{"formula": "YSc2N3", "sg": "C2/m", "case": "+1.5% biaxial strain in the (001) plane", "xc": "DFT (PBE)", "lattice constant a [Å]": 5.785, "lattice constant b [Å]": 10.02, "lattice constant c [Å]": 5.668, "density [g/cm³]": 4.745, "mean distance to the nearest neighbour [Å]": 2.302, "shortest distance from Y to its first shell of neighbours [Å]": 2.394}
{"formula": "magnesium metaniobate", "sg": "P42/mnm", "xc": "MACE-MPA-0 (machine-learned potential)", "remark": "without LO-TO splitting", "highest zone-center phonon frequency [cm-1]": 839, "experimental value": "MgNb2O6 (Pbcn): highest zone-centre phonon 906.8 cm⁻¹ (powder, doped, Raman)"}
{"formula": "SrZn3O4", "sg": "R-3m", "xc": "DFT (PBEsol)", "calculated smallest direct gap [eV]": 1.470}
{"formula": "Ni5S8", "sg": "C2/m", "case": "+2% biaxial strain parallel to (001)", "xc": "DFT (r2SCAN)", "density of states within about 0.4 eV of the Fermi level [states/eV per atom]": 0.549}
{"formula": "HfSSe", "sg": "P63mc", "xc": "DFT (r2SCAN)", "calculated band gap [eV]": 0.16}
{"formula": "Sn4Si4C5Ge3", "sg": "Pm", "case": "-0.75% biaxial strain parallel to (100)", "xc": "DFT (r2SCAN)", "volume [Å³/atom]": 16.8}
{"formula": "Fe3Co3Ni4", "sg": "P4mm", "xc": "MEAM (force field)", "bulk modulus [GPa]": 190}
{"formula": "Ge2ZrSnO6", "sg": "R3m", "xc": "DFT (PBEsol)", "lattice constant a [Å]": 5.735, "lattice constant c [Å]": 14.60, "density [g/cm³]": 5.404, "mean distance to the nearest neighbour [Å]": 2.003, "shortest distance from O to its first shell of neighbours [Å]": 1.996, "longest distance from O to its first shell of neighbours [Å]": 2.187}
{"formula": "Cu2GaAlO4", "sg": "P-3m1", "case": "-1.2% biaxial strain parallel to (0001)", "xc": "SevenNet-l3i5 (machine-learned potential)", "volume [Å³/atom]": 10.6}
{"formula": "Cd4S3Se", "sg": "P3m1", "xc": "DFT (LDA)", "volume [Å³/atom]": 25.2}
{"formula": "Hf6WGa2", "sg": "P-62m", "xc": "DFT (PBEsol)", "formation energy [eV/atom]": -0.21}
{"formula": "InGaAl2AsSb3", "sg": "Pm", "case": "ε_[010] = +2%, uniaxial", "xc": "DFT (r2SCAN)", "calculated smallest direct gap [eV]": 0.450}
{"formula": "Co3Pt2Mn", "sg": "P4/mmm", "xc": "LAK", "calculated band gap [eV]": 0.00}
{"formula": "TiAg2", "sg": "I4/mmm", "case": "external pressure of 9 GPa", "xc": "optB88-vdW", "volume [Å³/atom]": 16.1}
{"formula": "Mn2P2O7", "sg": "C2/m", "case": "started as C2", "xc": "DFT (LDA)", "remark": "not the ground state", "shortest distance from Mn to another atom [Å]": 2.078}
{"formula": "BaTiO3", "sg": "Amm2", "xc": "CHGNet 0.3.0 (machine-learned potential)", "volume [Å³/atom]": 13.6, "experimental value": "volume 12.87 Å³/atom (diffraction)"}
{"formula": "W2Se3Te", "case": "2D sheet, in-plane uniaxial ε = +3%, ⊥ shortest lattice translation", "xc": "HSE06@PBE", "remark": "doubtful", "ionization energy [eV]": 5.35}
{"formula": "TiMo2NbS8", "sg": "P3m1", "xc": "PBE+D3(BJ)", "lattice constant a [Å]": 3.222, "lattice constant c [Å]": 23.80, "density [g/cm³]": 4.574, "mean distance to the nearest neighbour [Å]": 2.420, "shortest distance from S to its first shell of neighbours [Å]": 2.401, "longest distance from S to its first shell of neighbours [Å]": 2.451}
{"formula": "Pt10GaAlP2", "sg": "Pmmm", "case": "ε_[100] = -1.5%, uniaxial", "xc": "DFT (PBEsol)", "density of states within about 0.4 eV of the Fermi level [states/eV per atom]": 0.209, "energy relative to the unstrained cell [meV/atom]": 1.663, "uniaxial stress, positive in tension [GPa]": -2.347}
{"formula": "bismuth scandium oxide", "sg": "Pm-3m", "case": "external pressure of 5 GPa", "xc": "DFT (PBE)", "remark": "doubtful", "mean electronic relative permittivity": 10.42, "long-wavelength refractive index (mean over directions)": 3.228}
{"formula": "Na2Co3Au", "sg": "P63/mmc", "xc": "DFT (PBE)", "lattice constant a [Å]": 4.914, "lattice constant c [Å]": 9.134}
{"formula": "GeSi9C2", "sg": "Pm", "case": "ε_[100] = -1%, uniaxial", "xc": "DFT (PBEsol)", "calculated band gap [eV]": 0.00}
{"formula": "La2YTaO7", "sg": "Cmmm", "case": "external pressure of 2.5 GPa", "xc": "HSE06@PBE", "calculated band gap [eV]": 4.81}
{"formula": "sodium nitrite", "sg": "Imm2", "case": "-3.6% biaxial strain parallel to (100)", "xc": "PET-OMat-S (machine-learned potential)", "volume [Å³/atom]": 13.5, "experimental value": "unstrained NaNO2 (Imm2): volume 13.92 Å³/atom (diffraction)"}
{"formula": "Sr2HfRuO6", "sg": "I4/m", "xc": "LAK", "remark": "doubtful: it includes the strain energy of another functional's geometry", "formation energy [eV/atom]": -2.95}
{"formula": "hexagonal lanthanum oxysulphide", "case": "-1.2% biaxial strain parallel to (10-10)", "xc": "DFT (PBE)", "remark": "doubtful", "mean electron effective mass [m_e]": 1.08}
{"formula": "In2SeS", "sg": "R3m", "xc": "PET-MAD-S 1.6+D3(BJ) (machine-learned potential)", "shear modulus (Hill average) [GPa]": 16.16, "Young's modulus (Hill average) [GPa]": 41.28, "elastic constant C11 [GPa]": 75.43, "elastic constant C12 [GPa]": 27.08, "elastic constant C13 [GPa]": 13.52, "elastic constant C33 [GPa]": 38.83}
{"formula": "HfSnSiGeO8", "sg": "I-4m2", "xc": "SevenNet-0 (machine-learned potential)", "remark": "without LO-TO splitting", "highest zone-center phonon frequency [cm-1]": 934}
{"formula": "InGaAlSb3", "sg": "Imm2", "xc": "DFT (PBEsol)", "lowest optical phonon at the zone centre (negative if imaginary) [cm⁻¹]": 41.43}
{"formula": "MoPdSi", "sg": "F-43m", "xc": "DFT (PBE)", "lowest optical phonon at the zone centre (negative if imaginary) [cm⁻¹]": 190.5}
{"formula": "zirconium(III) nitride", "sg": "P63/mmc", "xc": "DFT (PBE)", "density [g/cm³]": 7.205, "mean distance to the nearest neighbour [Å]": 2.299, "lattice constant a [Å]": 3.192, "lattice constant c [Å]": 5.495, "mean distance from the Zr site to its 6 nearest neighbours [Å]": 2.299, "experimental value": "ZrN (Fm-3m): density 7.18 g/cm³"}
{"formula": "Zr5CN4", "sg": "C2/m", "case": "+2% biaxial strain parallel to (001)", "xc": "DFT (PBEsol)", "density of states within about 0.2 eV of the Fermi level [states/eV per atom]": 0.303, "energy relative to the unstrained cell [meV/atom]": 15.58, "mean in-plane stress, positive in tension [GPa]": 10.21}